Simulation summary

1. Na2LiTlI4 in Cmmm: r2SCAN volume 34.6 Å³/atom
2. Sr₂PbO₄ (strontium lead oxide) in P2₁/m, using the Sr₂GeO₄ cell parameters: revPBE0 calculated Eg (direct) 4.253 eV; vs lab value: unstrained Sr2PbO4 (orthorhombic Pbam): band gap 1.75 eV (powder, 300 K, UV-Vis diffuse reflectance)
3. Cd₅MgSe₄Te₂ in P3m1: r2SCAN calculated Eg (direct) 0.686 eV
4. TaGaP (tantalum gallium phosphide) in P4/nmm, using the TaSiP cell parameters: HSE06 (remark: without LO-TO splitting) highest optical phonon frequency at Γ 373 cm⁻¹
5. CsRb4I4Cl in Immm: r²SCAN+D3(BJ)-ATM volume 47.8 Å³/atom
6. NbPdSi (niobium palladium silicide) in I4mm: r2SCAN electron-phonon resistivity at 300 K 66.3 μΩ-cm
7. YScO₄ (yttrium scandium oxide) in Cm, P = 3 GPa: LDA volume 11.0 Å³/atom
8. rock-salt AlN, biaxial ε∥ = -1%, (110) plane: HSE06 calculated band gap Eg 6.04 eV; vs lab value: unstrained AlN (2H, P63mc): band gap 6.2 eV (direct)
9. NbInSn in Cmcm: HSE12s volume 20.5 Å³/atom
10. LiAgAl₂Te₄ (lithium silver aluminum telluride) in I4̄2m: r²SCAN+rVV10 (remark: doubtful) effective mass of electrons 0.20 m_e
11. BaO2 in I41/amd: HSE06 (remark: doubtful: the run may have ended in a false, metastable or unconverged electronic or spin state) D(E) averaged from about 0.2 eV below to about 0.2 eV above EF 1.006 states/eV per atom
12. CrGa₂S₄ (chromium gallium sulfide) in P3̄m1: rVV10 D(E) averaged from about 0.2 eV below to about 0.2 eV above EF 0.572 states/eV per atom, spin polarization near the Fermi level 48.99 %, largest atomic spin magnetic moment 3.128 μ_B
13. Ca₂SSe in R3̄m, biaxial ε∥ = -0.75%, (0001) plane: rSCAN calculated Eg (direct) 3.296 eV
14. skippenite (Bi₂Se₂Te), under +1.2% shear between [11̄00] and [112̄0]: HSE06+D3(BJ) calculated band gap Eg 1.03 eV; vs lab value: unstrained Bi2Se2Te (alloy, R-3m): band gap 0.25 eV (ARPES at 10-80 K)
15. Co4GeSi in P4/mmm, on the lattice of Pt4GeSi: PBEsol+SOC total magnetic moment per atom 0.55 μB/atom
16. Cr₄In intermetallic in I4/m: LDA volume 12.5 Å³/atom
17. Cd₂SrWO₆ (cadmium strontium tungsten oxide) in C2/m: r2SCAN crystallographic density Dx 7.112 g cm⁻³, mean nearest-neighbour (NN) spacing 2.019 Å, unit-cell parameter a 9.961 Å, b-axis lattice constant 5.908 Å, lattice parameter c 5.640 Å, cell angle beta (conventional cell) 123.6 deg
18. Ag₂ScF₅ (silver scandium fluoride) in Immm: PET-MAD-S 1.6 (machine-learned potential) volume 14.4 Å³/atom
19. Cd₃Sc₃As₃SeS₂ in Cm: PBEsol (remark: doubtful: it relaxed to a cell whose proportions differ from the given one's by over 8%) average high-frequency dielectric constant 7.864, long-wavelength index of refraction (isotropic average) 2.804
20. MgZn₂O₃ (magnesium zinc oxide) in Pmm2: r²SCAN0 calculated Eg (direct) 4.091 eV; vs lab value: MgZn2O3 (alloy, P63mc): band gap 3.99 eV (film, optical transmission)
21. Sr₂CaGaN₃ (strontium calcium gallium nitride) in P4/mmm: BEEF-vdW volume 19.1 Å³/atom
22. ScZnAg₂ intermetallic in P4mm, using the ScAuAg₂ cell parameters: r²SCAN+SOC calculated band gap Eg 0.00 eV
23. LaCu₂Ga₃ intermetallic in P6/mmm: r2SCAN volume 17.3 Å³/atom
24. Cd₃STe₂ in Imm2, -3% biaxial strain in (001), no Poisson relaxation: TASK calculated band gap Eg 1.90 eV